Task: estimate the rev-vdW-DF2 result for WMoSSe3 in C2/m.
Answer: hole effective mass (harmonic mean over directions) 1.000 m0

Task: estimate the r²SCAN result for In2AlB2N5 in R3m (remark: doubtful).
Answer: hole effective mass (harmonic mean over directions) 0.563 m0

Q: What does PBEsol give for the indium gallium scandium nitride InGa2Sc3N6 in Amm2?
A: The hole effective mass (harmonic mean over directions) is 0.166 m0.

Q: What does rVV10 give for CO2-III in Cmce (at 8 GPa)?
A: The hole effective mass (harmonic mean over directions) is 1.954 m0.

Q: What does r²SCAN+D3(BJ) give for ZrPtS4 in P-1?
A: The hole effective mass (harmonic mean over directions) is 0.878 m0 and the energy relative to the ordered P2/m structure is -38.00 meV atom⁻¹.

Q: What does PBEsol give for the lanthanum lutetium oxide LaLuO3 in P3m1 (uniaxially strained by -1.5% along [11-20]) (remark: doubtful)?
A: The hole effective mass (harmonic mean over directions) is 1.149 m0.

Task: estimate the HSE06 result for KCuBi2O2Se2 in P-4m2 (remark: doubtful).
Answer: hole effective mass (harmonic mean over directions) 0.659 m0

Q: What does LDA give for ZnSn3O4 in I4mm?
A: The hole effective mass (harmonic mean over directions) is 1.022 m0.

Q: What does r²SCAN+D3(BJ) give for ZnAs2Te in R3m (+0.5% biaxial strain in the (0001) plane)?
A: The hole effective mass (harmonic mean over directions) is 0.268 m0, the strain-induced change in total energy is 0.395 meV atom⁻¹ and the mean in-plane stress σ_∥ (positive = tensile) is 0.575 GPa.

Task: estimate the r²SCAN result for Al7P6Sb in Cm (uniaxially strained by -0.75% along [010]).
Answer: hole effective mass (harmonic mean over directions) 0.351 m0, strain-induced change in total energy 0.509 meV atom⁻¹ and stress along the uniaxial loading direction (positive for tension) -0.996 GPa

Measurements on WS2 (single layer, P63/mmc) find a hole mass of 0.4 m_e (monolayer, film, 110 K, ARPES).
Q: What does r²SCAN+rVV10 give for tungstenite (WS2) in P63/mmc (shear strain of +1.2% between the [11-20] and [1-100] directions)?
A: The hole effective mass (harmonic mean over directions) is 0.699 m0.

Task: estimate the r²SCAN result for CS2 in Pbcn.
Answer: hole effective mass (harmonic mean over directions) 1.447 m0

Q: What does LDA give for Cs2MgBr2Cl2 in I4/mmm?
A: The hole effective mass (harmonic mean over directions) is 1.500 m0.

Task: estimate the AM05 result for TlZn2I5 in C2 (on the lattice of CsZn2I5) (remark: doubtful).
Answer: hole effective mass (harmonic mean over directions) 3.691 m0

Q: What does BEEF-vdW give for the magnesium silver titanium selenide MgAg2TiSe4 in I-4?
A: The hole effective mass (harmonic mean over directions) is 1.080 m0, the Voigt–Reuss–Hill shear modulus is 10.30 GPa, the VRH Young's modulus is 28.57 GPa, the C11 is 53.08 GPa and the C12 is 36.53 GPa.

Task: estimate the PBEsol result for the cesium mercury thallium chloride CsHgTlCl6 in P312 (uniaxially strained by +3% along [11-20]) (remark: doubtful).
Answer: hole effective mass (harmonic mean over directions) 8.191 m0